First-principles data

Formula, Space group, Case, Functional, Calculated electronic band gap [eV], expt.
FeGa3, P42/mnm, on the r2SCAN structure, PBE0, 1.6, -
yellow-phase CsSnI3, Pnma, -, DFT-r2SCAN, 2.4, -
rock-salt RbH, Fm-3m, -, rVV10, 2.7, "optical gap 4.91 eV (at an unstated temperature, by optical transmission)"
cubic perovskite CsCaCl3, Pm-3m, on the r2SCAN+rVV10 structure, evGW0, 8.9, -
cubic I6Rb2Te, -, on the r2SCAN+rVV10 structure, G0W0 from r²SCAN, 2.1, "I6Rb2Te (P4/mnc): optical gap 1.46 eV (300 K, diffuse reflectance)"
hexagonal Na3Sb, P63/mmc, -, "HSE06, corrected for spin-orbit coupling", 0.8, band gap 1.1 eV (α)
orthorhombic O6RbTe2Y, No. 62, on the r2SCAN structure, PBEsol-1/2, 4.3, -
corundum-type Mg4O9Ta2, -, on the r2SCAN structure, DD-RSH-CAM with spin-orbit coupling, 7.6, -
orthorhombic B15Na, No. 74, -, vdW-DF2, 0.1, -
Cu2ZnSnS4, I-4, -, DFT-HSE06, 1.4, -
chalcopyrite AlCuSe2, -, -, PBE0, 2.9, band gap 2.67 eV (chalcopyrite)
H4B2O4, P21/c, -, MS2, 5.3, -